First-principles data

Cu2CoAl (P3m1), same cell size and shape as Ir2CoAl by PBE → density of states within about 0.2 eV of the Fermi energy 0.737 states/eV per atom, average Fermi velocity 3.197 10⁵ m/s, near-E_F spin polarization -41.57 %
AlGaN2 (P3m1) by GW (G₀W₀@PBEsol) → calculated minimum direct band gap 4.077 eV
GeSSe (P3m1) by r2SCAN+D3(BJ)-ATM → elastic stiffness c33 28.08 GPa, elastic stiffness c44 8.62 GPa, Voigt-Reuss-Hill Poisson ratio ν_VRH 0.241
HfZrS4 (R-3m) by PBE → mean atomic volume 19.4 Å³ per atom
BaCaTi2O6 (Imm2), uniaxial strain ∥ [100]: -3% by PBE → mean strain normal to the load axis 0.454 %
YLuAl2O6 (P-3m1), under biaxial strain of -1% in the (0001) plane by PBE → (0001) out-of-plane strain 1.022 %
RbNaH2O2 (Pm), uniaxial strain ∥ [001]: -1% by GW (G₀W₀@PBE) → calculated energy gap 5.27 eV
AuSbAsCl (R3m) by TPSS → density of states within about 0.2 eV of the Fermi energy 0.649 states/eV per atom, average Fermi velocity 4.929 10⁵ m/s
Ge3Si5 (Cm), +0.75% uniaxial strain along [100] by PBEsol → m_h* (harmonic average over directions) 0.144 m0, E(ε) − E(0) 0.587 meV/atom, uniaxial stress (+ tensile, − compressive) 1.193 GPa
Hf3ZrO8 (I-42m) by PBE → mean atomic volume 11.4 Å³ per atom
HgSnS2 (P-6m2), same cell size and shape as CdSnS2 by rev-vdW-DF2 → nearest-neighbor distance averaged over all atoms 2.574 Å, mean bond length between the Hg site and its 3 nearest neighbours 2.448 Å
Fe4Co2PtNi (C2/m), under biaxial strain of -1% in the (001) plane by PBE → longest Co–neighbour distance in the first coordination sphere 2.626 Å, (001) out-of-plane strain 0.681 %
α-GaPO4 (P3121) by PBE → average electron effective mass 0.52 m0
zinc-blende cadmium telluride (F-43m), uniaxial strain ∥ [110]: -1.2% by revPBE → average electron effective mass 0.07 m0; vs lab value: unstrained CdTe (F-43m): electron mass 0.1 m_e (298 K)
PtCoO2 (R-3m), +1.5% biaxial strain in the (11-20) plane, other dimensions held by PBEsol → density of states within about 0.2 eV of the Fermi energy 0.199 states/eV per atom, average Fermi velocity 5.621 10⁵ m/s, E(ε) − E(0) 8.642 meV/atom, mean in-plane stress σ_∥ (positive = tensile) 9.737 GPa
GeSi2 (I-4m2) by LDA → mean atomic volume 20.7 Å³ per atom
ZrNi6Si6 (P6/mmm), -0.75% uniaxial strain along [0001] by PET-OMat-S (machine-learned potential) → E(ε) − E(0) 0.822 meV/atom, uniaxial stress (+ tensile, − compressive) -2.712 GPa
SiMoN2Cl4 (Amm2) by HSE06@PBE → calculated energy gap 3.07 eV
ScPtAgGa (F-43m) by PBEsol → crystal density 10.69 g/cm³, nearest-neighbor distance averaged over all atoms 2.762 Å, lattice constant a 6.379 Å, mean bond length between the Sc site and its 8 nearest neighbours 2.762 Å
Sn3MgO4 (Amm2) by PBE0@PBE → calculated energy gap 2.17 eV
IrPdNi2Si4 (Pm), -2% biaxial strain in the (010) plane by PET-OMat-S (machine-learned potential) → mean atomic volume 13.4 Å³ per atom
silica (SiO2) (Pna21), uniaxial strain ∥ [001]: -1.5% by Tersoff (force field) → mean atomic volume 15.7 Å³ per atom; vs lab value: unstrained SiO2 (P3221): volume 12.56 Å³/atom (diffraction)
Mn2CoPdGe2 (P-6m2) by PBEsol → crystal density 8.969 g/cm³, nearest-neighbor distance averaged over all atoms 2.428 Å, lattice constant a 4.149 Å, c-axis lattice parameter 5.222 Å, mean bond length between the Pd site and its 11 nearest neighbours 2.632 Å
1T-platinum diselenide by r2SCAN+rVV10 (remark: doubtful: it relaxed to a cell whose proportions differ from the given one's by over 8%) → mean atomic volume 21.3 Å³ per atom; vs lab value: volume 20.18 Å³/atom (diffraction)
Sc2V2CoCu (P4/mmm) by PET-OMat-S (machine-learned potential) → mean atomic volume 15.6 Å³ per atom
germanium nitride (Ge3N4) (P31c), pressure: 4 GPa by HSE06@PBE → calculated minimum direct band gap 3.977 eV
Ti2Ga (P63/mmc), +2% uniaxial strain along [11-20], other dimensions held by TPSS → density of states within about 0.2 eV of the Fermi energy 1.214 states/eV per atom
PbBi2Se4, atomically thin sheet, +3% in-plane uniaxial strain perpendicular to the shortest lattice vector, other dimensions fixed by r2SCAN → nearest-neighbor distance averaged over all atoms 2.951 Å, thickness between the outermost atoms 10.44 Å, d_min(Pb–first shell) 3.067 Å, longest Pb–neighbour distance in the first coordination sphere 3.081 Å
MoRuSe2Te2 (P2/m) by PBE → d_min(Te–first shell) 2.617 Å, longest Te–neighbour distance in the first coordination sphere 2.896 Å
SnGePb4 (P3m1), pressure: 1.5 GPa by r2SCAN → volumetric strain -3.913 %
GeBiSb3Te7 (P3m1) by SCAN (remark: doubtful: it includes the strain energy of another functional's geometry) → formation energy per atom -0.11 eV/atom
Cu3Ni (I4/mmm), uniaxial strain ∥ [100]: -2% by WC (remark: doubtful: the average over energy may be far from the value at the Fermi level itself, and can even change the other way) → density of states within about 0.2 eV of the Fermi energy 0.478 states/eV per atom